OsSb2 in Pnnm, on the r2SCAN structure by DD-r2SCANH with spin-orbit coupling => calculated energy band gap 0.81 eV; vs experimental value: optical gap 0.21 eV (at 298 K, by diffuse reflectance)
chalcopyrite CdGeP2 in I-42d by r2SCAN0 => calculated energy band gap 2.64 eV; vs experimental value: band gap 1.8 eV (chalcopyrite, 298 K)
V6O13 in C2/m by vdW-DF3-opt2 => m$_{spin}$(V) 0.62 μB, m$_{spin}$(O) 0.10 μB
orthorhombic Ni$_{2}$Si by RPBE => ΔH$_{f}$ -0.52 eV per atom; vs experimental value: formation enthalpy -140.7 kJ/mol (298 K)
alpha-ZrSi in Pnma by vdW-DF-cx => cell volume per atom 17.4 Å3/atom; vs experimental value: volume 17.41 Å³/atom (diffraction)
1T-VSe$_{2}$ by r2SCAN+rVV10 => cohesive energy 4.29 eV per atom
scheelite-type BaWO4 in I41/a by DFT-PBE => elastic modulus C$_{33}$ 76.8 GPa, elastic modulus C$_{44}$ 24.9 GPa, elastic modulus C$_{66}$ 29.1 GPa
argyrodite Ag$_{8}$GeS$_{6}$, on the r2SCAN structure by G0W0 from r2SCAN, plus r2SCAN's shift by spin-orbit coupling => calculated energy band gap 1.49 eV; vs experimental value: band gap 1.39 eV (single crystal, photocurrent quantum yield spectra)
spinel CdCr$_{2}$S$_{4}$ by r2SCANh => net magnetic moment μ 0.86 μB per atom; vs experimental value: saturation moment per atom 0.86 μB (spinel)
ilmenite FeTiO$_{3}$ in R$\bar{3}$ by RPBE => cell length a 5.122 Å, unit cell dimension c 14.374 Å; vs experimental value: a = 5.09, c = 14.07 Å (ilmenite)
K$_{3}$GdF$_{6}$ in P2$_{1}$/c by DFT-HSE06 => net magnetic moment μ 0.70 μB per atom
spinel LiTi$_{2}$O$_{4}$ in Fd$\bar{3}$m by vdW-DF-cx (remark: the same as without the splitting, since it is a metal in vdW-DF-cx) => highest Γ-point phonon frequency including LO-TO splitting 629 1/cm